First-principles data

Task: estimate the DFT (PBEsol) result for FeCo2Ge [P4/mmm] (+0.8% biaxial strain in the (001) plane).
Answer: mean atomic volume 11 A^3/atom

Q: What does SevenNet-l3i5 (machine-learned potential) give for alpha-Al4SiC4?
A: The mean atomic volume is 11 A^3/atom.
As measured, Al4SiC4 (P63mc) has a volume of 11.20 Å³/atom (298 K, diffraction).